First-principles data

According to DFT (PBEsol), In₂PAs (R3m) (+2% uniaxial strain along [11-20]) has a mean atomic volume of 27.0 A^3/atom. At the DFT (PBE) level, cobalt aluminide (R3̄m) shows a magnetization M of 0.34 μB per atom. At the DFT (PBEsol) level, SnCO₄ (C2/m) (remark: doubtful) shows an orientationally averaged effective hole mass (harmonic average) of 2.256 m₀. According to DFT-LDA, NbVSe4 (P-6m2) has a formation energy from the elements of -0.78 eV per atom. According to DFT (PBE), In₂GeSiO₇ (Cm) has a formation energy from the elements of -1.82 eV per atom. At the r2SCAN+rVV10 level, SnSi₁₁ (C2) (on the lattice of GeSi11) (remark: doubtful) shows a m_e* of 0.26 m₀. According to PET-OMat-S (machine-learned potential), Ti3C2Si (P63/mmc) (+1% uniaxial strain along [1-100]) has a strain-induced change in total energy of 1.097 meV per atom and an applied uniaxial stress (σ > 0 for tension) of 2.863 GPa. According to DFT (PBE), wurtzite indium nitride (P6₃mc) (remark: doubtful) has an elastic modulus C44 of 42.82 GPa, a Poisson's ratio (Voigt–Reuss–Hill average) of 0.312, an estimated Vickers hardness (empirical correlation) of 7.194 GPa, a longitudinal sound speed in the polycrystalline material of 5.184 km/s, a v_t (polycrystal) of 2.709 km/s and a Debye temperature from elastic constants of 354.6 K. Experiment gives it a Vickers hardness of 11.2 GPa and a Debye temperature of 660 K (calorimetric, fit over narrow temperature range, heat capacity Debye fit). Experiment gives InN (P63mc) a C44 of 55 GPa (film, grazing-incidence inelastic x-ray scattering). At the DFT (PBEsol) level, ScAl₂Sb₃ (P6̄m2) (remark: without LO-TO splitting) shows a highest Γ-point phonon frequency of 286 cm^-1. At the r2SCAN meta-GGA level, an ultrathin sheet of BiScSeTe₂ (+4.8% uniaxial strain along a shortest lattice vector, other dimensions held) shows a conduction band minimum below the vacuum level of 4.77 eV. According to revTPSS, LiIr (P6̄m2) (+4.5% shear strain between [0001] and [11-20]) has a D(E) averaged from about 0.2 eV below to about 0.2 eV above E_F of 0.633 states/eV per atom, a strain-induced change in total energy of 2.266 meV per atom and a τ of 1.204 GPa. According to DFT (PBE), MgCu2O3 (Pmmn) (+3% biaxial strain in the (001) plane) has a D(E) averaged from about 0.4 eV below to about 0.4 eV above E_F of 0.374 states/eV per atom. At the MACE-MPA-0 (machine-learned potential) level, SrAl₂SnO₆ (P3̄m1) shows a mean atomic volume of 12.4 A^3/atom. According to PBE+U, Ag₂NiSi₂O₆ (Fdd2) has a largest single-site spin moment (m_max) of 1.800 μB. At the DFT (PBEsol) level, HZO (Cmmm) (+1.6% uniaxial strain along [001], other dimensions held) (remark: without LO-TO splitting) shows a highest Γ-point phonon frequency of 768 cm^-1. At the r2SCAN meta-GGA level, Si₂GeP₄ (P2₁/m) (+3% uniaxial strain along [001]) shows a lattice parameter along the a axis of 9.704 Å, a unit-cell parameter b of 3.674 Å, a cell parameter along the c axis of 10.12 Å, a calculated density of 2.688 g/cc, a mean distance to the closest neighbouring atom of 2.255 Å and a shortest Ge–X distance (X in the first shell) of 2.325 Å.